When a (010)-oriented surface of MgTiO₃ (P-1) (slab thickness = 9.7 Å) is calculated with sX-LDA, the E_vac − E_VBM is 8.68 eV.
When the point defect Va_Al⁰ in RuPtAl₂ (P4/mmm) (relative to the pure elements, supercell of 32 atoms) is calculated with HSE06 (remark: doubtful: it includes the strain energy of another functional's geometry), the E_f is 3.18 eV.
We ran r2SCAN on a (10-11)-oriented surface of Mn₃Ge (P6₃/mmc) (slab thickness = 9.0 Å) (remark: doubtful) and found that its WF is 3.93 eV.
When a (100)-oriented surface of Ca₄BiTe₂Br (I4/mmm) (slab thickness = 15.7 Å) is calculated with PBEsol, the specific surface energy is 0.37 J m⁻².
When Cr substituting for Hf in AlB2-type HfB2 (P6/mmm) (1 in 8) is calculated with TM (remark: doubtful), the density of states within about 0.4 eV of the Fermi energy is 0.207 states/eV per atom, the net magnetic moment of the simulation cell (spin only) is 0.033 μ_B and the largest local magnetic moment (spin contribution) is 0.039 μ_B.
We ran PBEsol on a (100)-oriented surface of TeSe₅ (C2) (slab thickness = 5.3 Å) and found that its theoretical direct band gap is 0.833 eV.
When a (11-20)-oriented surface of Hf₄GaGeC₂ (P-6m2) (slab thickness = 6.5 Å) is calculated with PBEsol, the density of states within about 0.2 eV of the Fermi energy is 0.598 states/eV per atom.
We ran rVV10 on a sheet of PtS2Cl2 (C2/m) (4 layers) and found that its electron affinity χ is 6.27 eV.
When the point defect Va_Zr⁰ in Zr₂NbSi₂ (P4/mbm) (30 atoms per supercell) is calculated with r2SCAN, the density of states within about 0.4 eV of the Fermi energy is 0.523 states/eV per atom.
We ran SevenNet-0 (machine-learned potential) on Fe4SeS5 (C2) (remark: doubtful: it relaxed to a cell whose proportions differ from the given one's by over 8%) and found that its heat of formation is -0.40 eV/atom.
When WMo₂AlN₄ (P3m1) is calculated with PBEsol, the bulk modulus K is 264 GPa.
When the point defect Li_Hf in Hf₂Si (I4/mcm) (1 of 16 replaced) is calculated with r2SCAN, the density of states within about 0.4 eV of the Fermi energy is 0.553 states/eV per atom.
When the (100) surface of LiFeCl4 (I-4) (5.6 Å film) is calculated with r2SCAN, the electron affinity χ is 5.86 eV.
We ran r2SCAN on RbCdInBr₆ (P312) (remark: doubtful) and found that its hole effective mass (harmonic mean over directions) is 2.336 m0.
When the point defect Va_B⁰ in Zr₄BN₃ (Pm-3m) (relative to the pure elements, supercell of 32 atoms) is calculated with PBEsol, the E_f is 0.64 eV.
We ran r2SCAN on a thin film exposing the (110) face of PtAuGa₂ (~9 Å thick, indexed on the ordered crystal's axes) and found that its density of states within about 0.2 eV of the Fermi energy is 0.307 states/eV per atom.
When Sc₅Pd₂Au (I4/mcm) is calculated with PBEsol, the density of states within about 0.4 eV of the Fermi energy is 1.160 states/eV per atom.
We ran BEEF-vdW on a (010)-oriented surface of ordered Cd₀.₆Zn₀.₄Te (Cm) (slab thickness = 8.9 Å) and found that its electron affinity χ is 3.98 eV.
When Mg4Au2In (R-3m) is calculated with PBEsol (remark: without LO-TO splitting), the highest phonon wavenumber at q = 0 (without LO–TO splitting) is 271 cm^-1.
We ran HSE06 on the point defect Li_Ge in Cr3Si-type V₃Ge (1 of 8 replaced) and found that its density of states within about 0.4 eV of the Fermi energy is 0.886 states/eV per atom.
We ran HSE06 on the (110) surface of Y2RuCo (Fm-3m) (14.1 Å film) (remark: doubtful: the cells may be in different spin or electronic states, so their differences needn't come from the stated change) and found that its WF is 3.35 eV.
We ran PBEsol on a (100)-oriented surface of Zn₂SnGeAs₄ (I-4) (slab thickness = 5.7 Å) and found that its electron affinity χ is 4.81 eV.
When a (100)-oriented surface of YNi₄Sb₂ (P4₂/mnm) (slab thickness = 3.7 Å) is calculated with PBEsol, the WF is 4.44 eV.
When Cd₄Se₂STe (Cm) is calculated with LDA (remark: doubtful: it includes the strain energy of another functional's geometry), the heat of formation is -0.49 eV/atom.
We ran vdW-DF3-opt2 on a (001)-oriented surface of Ag₄Zn (C2/m) (slab thickness = 9.0 Å) (remark: doubtful) and found that its density of states within about 0.2 eV of the Fermi energy is 0.299 states/eV per atom.
We ran mTASK on Ba₂CuO₂ClBr (Fmm2) and found that its density of states within about 0.4 eV of the Fermi energy is 0.130 states/eV per atom.
When the (001) surface of CrBr2 (P42/mnm) (3.7 Å film) is calculated with vdW-DF-cx, the electron affinity χ is 5.05 eV.
When a (001)-oriented surface of FePTe (P2₁/c) (slab thickness = 13.7 Å) is calculated with PBEsol, the theoretical band-gap energy is 0.00 eV.
We ran WC on Au3Ag2Sn3 (P63/mcm) and found that its density of states within about 0.4 eV of the Fermi energy is 0.325 states/eV per atom.
When the point defect H_O (site 2 of 3) in ZrMoO₅ (C2/c) (1 of 20 replaced) is calculated with r2SCAN, the lattice constant a is 8.253 Å, the b-axis lattice constant is 8.277 Å, the c-axis length is 7.701 Å, the average distance from the dopant site to its nearest neighbor is 1.701 Å and the change in cell volume per atom is 0.082 %.
When V₅S₈ (C2/m) is calculated with optB86b-vdW, the density of states within about 0.4 eV of the Fermi energy is 0.671 states/eV per atom, the near-E_F spin polarization is 18.27 % and the largest local magnetic moment (spin contribution) is 1.430 μ_B. Experiment gives it an ordered moment of 1.5 μB (for V, neutron diffraction).
We ran r2SCAN+SOC on the point defect Co_Cu in La₃Cu (Pnma) (12.5% Co-doped) and found that its density of states within about 0.4 eV of the Fermi energy is 1.176 states/eV per atom.